Simulation summary

1. tetragonal lanthanum platinum phosphide LaPt3P (I4mm): r2SCAN volume 18.3 Å3/atom
2. NdOsI (P-3m1): vdW-DF-cx D_calc 8.45 g cm⁻³, formation energy with respect to competing phases 17 meV/atom, density of states at the Fermi energy 0.45 per eV per atom
3. perovskite iron(II) titanate, u: 7.3, double counting: following, bands: pbesol, kelvin: 600: PBEsol+DMFT at 600 K with U = 7.3 eV magnetic-ion share of the DMFT DOS at the gap edge where that share is smaller (0 if gapless or if a wide band sets the gap) 4 %
4. SiNCl (Pca21): HSE06 calculated band-gap energy 7.00 eV
5. tetragonal thorium aluminum carbide Th3AlC3 (P4/mmm): the RPA on the volume (on r2SCAN's orbitals) RPA atomic volume 18.96 Å3/atom
6. cubic Sr2MgWO6 (strontium magnesium tungstate) (Fm-3m), treated as non-magnetic: r2SCAN E_f -3.03 eV per atom
7. tetragonal lanthanum manganese antimonide La2MnSb4 (P-4m2): r2SCAN maximum local moment m_max 4.11 μB, spontaneous magnetization 0.26 T, magnitude of the spin polarisation of the Fermi-level density of states 37 %, energy of the lowest non-ferromagnetic order relative to the ferromagnetic state 5 meV per magnetic atom
8. Mn2AlSi (I4/mmm): r2SCAN magnetic moment 0.00 μ_B/atom
9. cubic tantalum gallium nitride Ta3GaN (Pm-3m): r2SCAN D_calc 13.89 g cm⁻³, formation energy with respect to competing phases 401 meV/atom, cohesion energy 6.67 eV per atom, density of states at the Fermi energy 1.17 per eV per atom
10. triclinic Ge2 Na2 O7 Zr1 (P-1): r2SCAN volume 13.4 Å3/atom
11. orthorhombic La-Pt compound La5Pt6 (Cmmm): r2SCAN E_f -1.23 eV per atom
12. rhombohedral strontium zirconium nitride SrZrN2 (R-3m): r2SCAN volume 14.6 Å3/atom
13. monoclinic Pb2 Se4 Si1 (P2_1/c): r2SCAN+rVV10 volume 28.4 Å3/atom [observed: volume = 27.97 Å³/atom (diffraction)]
14. orthorhombic potassium beryllium sulfide K2BeS2 (Ibam): r2SCAN+rVV10 magnetic moment 0.00 μ_B/atom
15. orthorhombic magnesium tantalum nitride Mg2TaN3 (Cmc2_1): r2SCAN volume 13.2 Å3/atom
16. orthorhombic strontium molybdenum nitride Sr3MoN4 (Pbca): HSE06 volume 18.4 Å3/atom [observed: volume = 18.28 Å³/atom (diffraction)]